{"compound": "HfGeO4", "space_group": "I41/a", "method": "HSE06", "computed least direct gap [eV]": 6.40, "density [g/cm³]": 8.46, "energy above competing phases [meV/atom]": -17}
{"compound": "trigonal Ag₂ZrCl₆", "space_group": "P3̄1m, no. 162", "method": "HSE06", "computed least direct gap [eV]": 3.70}
{"compound": "tetragonal SrTa₂Cl₁₂", "space_group": "I4₁22, no. 98", "system": "no spin", "method": "r²SCAN+rVV10", "computed least direct gap [eV]": 2.98}
{"compound": "β-CdP₂", "method": "HSE06", "computed least direct gap [eV]": 2.30, "expt.": "band gap 2.02 eV (single crystal, 293 K)"}